When W3ZrSr2Ba2O6N6 (Amm2, no. 38) is calculated with HSE06 hybrid DFT, the calculated band gap Eg is 1.81 eV. We ran HSE06 hybrid DFT on Na4Si3B3O12Br (P-43n, no. 218) and found that its calculated band gap Eg is 6.96 eV. When MnCo5Pt4 (C2/m) is calculated with r2SCAN meta-GGA, the calculated band gap Eg is 0.00 eV. When SrPbTe2 (strontium lead telluride) (R-3m, no. 166) is calculated with HSE06 hybrid DFT, the calculated band gap Eg is 2.14 eV. When MgZnBeTe3 (P1) is calculated with HSEsol, the calculated band gap Eg is 3.01 eV. We ran r2SCANh on Sr16PdSn7O32 (Pm, no. 6) and found that its calculated band gap Eg is 3.14 eV. We ran r2SCANh on NiBaLi2K2As2S2 (Pmma, no. 51) and found that its calculated band gap Eg is 1.15 eV. Experiment gives MoO3 (Pnma) a band gap of 2.8 eV (powder, diffuse reflectance). We ran DD-r2SCANH with spin-orbit coupling on beta′-molybdic oxide (P21/c, no. 14) and found that its calculated band gap Eg is 3.27 eV. When WP8O14 (R-3m) is calculated with HSE06 hybrid DFT, the calculated band gap Eg is 3.78 eV. We ran r2SCAN meta-GGA on Mg2CdZn2S5 (magnesium cadmium zinc sulfide) (Pm, no. 6) and found that its calculated band gap Eg is 2.59 eV. When potassium monosilicide (KSi) (P-43n, no. 218) is calculated with HSE06 hybrid DFT, the calculated band gap Eg is 1.82 eV. We ran HSE06 hybrid DFT on TcSi15N31F (R3, no. 146) and found that its calculated band gap Eg is 2.34 eV.